{"compound": "Cd5OS4", "space_group": "I-4m2", "method": "r2SCAN", "lattice thermal conductivity κa at 300 K from r2SCAN BTE calculations [W m⁻¹ K⁻¹]": 6.94, "κph(300 K) parallel to b from the Peierls–Boltzmann equation at the r²SCAN level [W m⁻¹ K⁻¹]": 6.94, "κL,c(300 K) from DFT (r2SCAN) + phonon BTE [W m⁻¹ K⁻¹]": 4.38, "mean free path above which phonons carry half of the heat at 300 K (Boltzmann transport, r²SCAN) [nm]": 72.7, "isotopically pure average lattice thermal conductivity at 300 K (r2SCAN, BTE) [W m⁻¹ K⁻¹]": 6.25, "relative weight of four-phonon processes in the scattering of heat-conducting phonons at 300 K (r2SCAN Boltzmann transport) [%]": 28.4}
{"compound": "Ta4CN", "space_group": "C2/m", "system": "wavelength: 633, thickness: 10", "method": "r2SCAN", "lowest plasma energy Ep over electric-field directions [eV]": 5.26, "intermediate principal plasma energy normalized to the largest": 0.90, "spectral reflectance at 633 nm [%]": 53, "localized surface plasmon resonance quality factor −ε1/ε2 at 633 nm": 0.00, "L*": 77, "a* value": 0.00}
{"compound": "BiCo2O6", "space_group": "P-31m", "method": "HSE06", "remark": "the magnetic order is undecided", "magnetic moment [Bohr magnetons per atom]": 0.00}
{"compound": "SrSn2P2", "space_group": "R-3m", "method": "HSE06", "magnetic moment [Bohr magnetons per atom]": 0.00}
{"compound": "Sc3Se2S2", "space_group": "C2/m", "method": "r2SCAN", "degree of current spin polarization (negative when minority-spin dominated) [%]": 0.00, "minimum plasma frequency over all directions [eV]": 2.50, "maximum directional plasma frequency ωp,max [eV]": 3.75, "ρ0λ [10⁻¹⁶ Ω m²]": 27.3, "ρ0λ along the optimal transport axis [10⁻¹⁶ Ω m²]": 18.5, "product of bulk resistivity and mean free path along the least favourable axis [10⁻¹⁶ Ω m²]": 40.7}
{"compound": "CdBe3Se4", "space_group": "R3m", "method": "r2SCAN", "incompressibility [GPa]": 68}
{"compound": "MoTeSe", "space_group": "P-3m1", "method": "HSE06", "calculated direct band gap [eV]": 1.63}
{"compound": "PbZrO3", "space_group": "Amm2", "measured": "volume = 14.36 Å³/atom (diffraction)", "method": "r2SCAN", "atomic volume [Å^3/atom]": 14.7}